Computed values

Compound; Space group; System; Functional; Remark; Result; measured
PbAu3Sr2; R-3m; -; DFT-PBEsol; -; "N(E) within ~0.2 eV of EF 0.441 states/eV per atom; G_Hill 23.51 GPa; modulus of elasticity (Hill average) 63.12 GPa; second-order elastic constant C11 97.33 GPa; second-order elastic constant C12 45.55 GPa; second-order elastic constant C13 54.53 GPa"; -
InNaSe2; P-3m1; -1% biaxial strain in the (0001) plane; PET-OMat-S (machine-learned potential); -; cell volume per atom 24.8 Å³/atom; unstrained InNaSe2 (R-3m): volume = 23.79 Å³/atom (diffraction)
CaLi2Na2P2; R-3m; -2.4% uniaxial strain along [1-100]; DFT-PBEsol; doubtful; static relative permittivity 15.7; -
Ti2N2O; I4/mmm; -; DFT-PBEsol; doubtful: two programs disagree under PBEsol; "coefficient of linear expansion at 300 K averaged over the three principal axes 1.482 ppm/°C; Grüneisen coefficient at a temperature of 300 K 0.377"; -
Cu2SiSe3; Cmc21; -; B3LYP; -; K0 55 GPa; -
SnAgScS3; Cmc2_1; -; DFT-PBEsol; -; "directionally averaged hole effective mass (harmonic mean) 0.751 m_0; G_Hill 21.96 GPa; modulus of elasticity (Hill average) 56.00 GPa; maximum zone-centre vibrational frequency of the computational cell 350.3 cm-1; ν (Hill average) 0.275; aggregate compressional wave velocity VP 3.862 km/s"; -
CdSr2I6; P-31m; at 3 GPa; HSE06+D3; -; calculated lowest direct band-gap energy E_dir 3.092 eV; -
Pd6ZrHf2Mg3; Immm; -; PET-OMAD-S (machine-learned potential); without LO-TO splitting; maximum zone-center phonon frequency (no LO-TO splitting) 273 cm-1; -